First-principles data

According to TM, Ba2Sb [Fm-3m] (fixed Ba2As cell) has a DOS near EF (about ±0.2 eV) of 0.811 states/eV per atom and an average vF of 3.277 10⁵ m/s.

According to r²SCAN, Sr2InO3F [P4/nmm] has an average electron effective mass of 0.37 m₀.

According to r²SCAN, ceria (CeO2) [Fm-3m] has a static dielectric constant κ of 28.5. Experimentally, it has a static permittivity of 22 (ceramic).

According to r2SCAN+rVV10, Sc6AlN7 [Immm] (biaxially strained by +1.6% in the (001) plane, cell otherwise fixed) has a calculated Eg of 0.53 eV.

According to r²SCAN, ordered Mg0.5Cd0.5SnP2 [I-4] has a cell parameter a of 5.918 Å, a c-axis length of 11.54 Å, a ρ of 4.093 g/cm³ and an average nearest-neighbor distance ⟨dNN⟩ of 2.531 Å.

At the vdW-DF2 level, Hf3TaRh2 [P4/mmm] shows a calculated Eg of 0.00 eV.

At the r²SCAN level, Ti3Mo2Pd [P4/mmm] shows a DOS near EF (about ±0.2 eV) of 1.003 states/eV per atom, an orientationally averaged unscreened plasma frequency of 4.681 eV, an intraband plasma frequency ωp (E ∥ ab) of 5.077 eV, a ħω_p,c of 3.769 eV, an orientationally averaged ρλ figure of merit of 9.007 10⁻¹⁶ Ω m² and an ab-plane ρ × λ of 7.690 10⁻¹⁶ Ω m².

At the PET-OMat-S (machine-learned potential) level, In3Al2P5 [I-4m2] (-1% biaxial strain in the (001) plane) shows an average volume per atom of 23.8 Å³ per atom.

According to PBE0-1/3, LiHgI3 [C2/m] has a calculated Eg of 3.58 eV.

At the PET-OMat-S (machine-learned potential) level, Co2Fe3 [C2/m] (biaxially strained by +2.4% in the (001) plane, cell otherwise fixed) (remark: without LO-TO splitting) shows a highest optical phonon frequency at Γ of 253 1/cm.

According to BEEF-vdW, α-Mg2C3 (biaxially strained by -3.6% in the (001) plane, cell otherwise fixed) has an E_strain of 26.84 meV per atom and an avg. in-plane stress (+ = tension) of -9.806 GPa.

At the PET-OMat-S (machine-learned potential) level, Y6Pt3Al2Ga [C2] shows a Debye temperature from elastic constants of 199.4 K.

According to HSE06, LiAsSe2 [R3m] has a calculated minimum vertical band gap of 1.722 eV. As measured, LiAsSe2 (Cc) has a band gap of 1.11 eV (powder).

According to PBEsol, ordered Sn0.125Ge0.625Si0.25 [Cmm2] (biaxially strained by +4.5% in the (001) plane, cell otherwise fixed) has a DOS near EF (about ±0.2 eV) of 0.051 states/eV per atom, an E_strain of 42.01 meV per atom and an avg. in-plane stress (+ = tension) of 5.737 GPa.

At the rVV10 level, LuScSe2BrCl [Pmm2] shows an average electron effective mass of 1.40 m₀.

At the PBEsol level, Hg6S3Se2Te [P3m1] shows a bulk modulus of 52 GPa.

At the r²SCAN level, Ti2MoAl5 [Pmmm] shows an average volume per atom of 15.5 Å³ per atom.

At the PET-OMat-S (machine-learned potential) level, ordered Al0.5In0.5GaNAs [Pm] (+3% isotropic strain within the (001) plane) shows an E_strain of 17.28 meV per atom and an avg. in-plane stress (+ = tension) of 4.995 GPa.

At the PBEsol level, PbSi3 [C2/m] shows an average volume per atom of 24.1 Å³ per atom.

At the r²SCAN level, TaWSi2C4 [P3m1] (remark: without LO-TO splitting) shows a highest optical phonon frequency at Γ of 827 1/cm.

At the HSE06 level, Li3Cl2At [Imm2] shows a Debye temperature from elastic constants of 174.7 K.

According to SevenNet-l3i5 (machine-learned potential), MgFePt2 [P4/mmm] (+1% isotropic strain within the (001) plane) (remark: doubtful: it relaxed to a cell whose proportions differ from the given one's by over 8%) has an average volume per atom of 14.5 Å³ per atom.

At the BEEF-vdW level, Rh3Ga2Al [P4/mmm] shows a formation enthalpy of -0.81 eV atom⁻¹.

At the r2SCAN+rVV10 level, Ni3In [P63/mmc] shows a DOS near EF (about ±0.2 eV) of 0.839 states/eV per atom, a near-EF spin polarization of -60.91 % and a maximum local spin moment of 0.322 μB.

According to HSE06, LiK2BiF6 [R-3] has a lowest ω_opt(Γ) (< 0 if imaginary) of -25.28 1/cm.

According to r²SCAN, LiNbF6 [C2/m] has a ρ of 3.156 g/cm³, an average nearest-neighbor distance ⟨dNN⟩ of 1.916 Å, a cell parameter a of 9.297 Å, a lattice parameter b of 5.528 Å, a c-axis length of 5.355 Å and a lattice angle β of the conventional cell of 125.2 °.

At the PBEsol level, La3SnP4 [Pm-3m] (remark: doubtful: the cell and its end members may not have kept one structure) shows an excess enthalpy over a mechanical mixture of Fm-3m SnP and Fm-3m LaP of 110.9 meV per atom.

According to LDA, Cu2SiS2Te [Imm2] has a calculated Eg of 0.67 eV.

According to PBEsol, ScZn3InO6 [R3m] has a lowest ω_opt(Γ) (< 0 if imaginary) of 59.15 1/cm.

At the PBEsol level, Pb3TeO4I2 [Amm2] (remark: doubtful) shows an orientationally averaged effective hole mass (harmonic average) of 1.232 m₀.

According to r2SCAN+D4, ordered In0.25Ga0.75As [Pmm2] (-0.5% isotropic strain within the (010) plane) has an average volume per atom of 23.7 Å³ per atom.

At the r²SCAN level, ordered SrTa0.5Nb0.5F7 [Pm] shows a ρ of 5.041 g/cm³, an average nearest-neighbor distance ⟨dNN⟩ of 2.013 Å, a cell parameter a of 4.873 Å, a lattice parameter b of 7.216 Å, a c-axis length of 6.717 Å and a lattice angle β of the conventional cell of 94.32 °.